Computed values

Calculations on MgCl2 [No. 58] (no spin) with DFT-PBE yield a volume of 23 Å3/atom. Experimentally, MgCl2 (P-3m1) has a volume of 22.68 Å³/atom (diffraction). Calculations on cubic YHO [No. 216] with DFT-PBE yield a volume of 12 Å3/atom. Calculations on Sr2TiTaO6 [No. 87] with DFT-r2SCAN yield a volume of 13 Å3/atom. With DFT-r2SCAN, we obtain for Ta2CN [R3m] a volume of 11 Å3/atom. Calculations on Cs2AgF5 [No. 123] with DFT-r2SCAN yield a volume of 23 Å3/atom. With DFT-r2SCAN, we obtain for Sm4Fe3PdO12 [No. 2] a volume of 12 Å3/atom. With r²SCAN+rVV10, we obtain for Cs3Sc2Br9 [No. 166] a volume of 33 Å3/atom. With DFT-r2SCAN, we obtain for Ti5Si3O [No. 193] a volume of 14 Å3/atom. With r²SCAN+rVV10, we obtain for Mn4Sb2Se [P42/nmc] a volume of 25 Å3/atom. Calculations on SiP [No. 166] with r²SCAN+rVV10 yield a volume of 20 Å3/atom. When SiP (Cmc21) is measured, the volume is 20.64 Å³/atom (293 K, diffraction). Calculations on Th4Ni3Ir [No. 26] with DFT-r2SCAN yield a volume of 22 Å3/atom. Calculations on Mn2TaSn [No. 225] with DFT-r2SCAN yield a volume of 16 Å3/atom. With DFT-r2SCAN, we obtain for Y2CoGe6 [No. 38] a volume of 19 Å3/atom. With DFT-r2SCAN, we obtain for AlBO3 [No. 15] a volume of 7 Å3/atom. When AlBO3 (R-3c) is measured, the volume is 7.91 Å³/atom (diffraction). Calculations on La2CrReO8 [P-1] with DFT-r2SCAN yield a volume of 13 Å3/atom. With DFT-r2SCAN, we obtain for YHf2NbO8 [No. 5] a volume of 12 Å3/atom.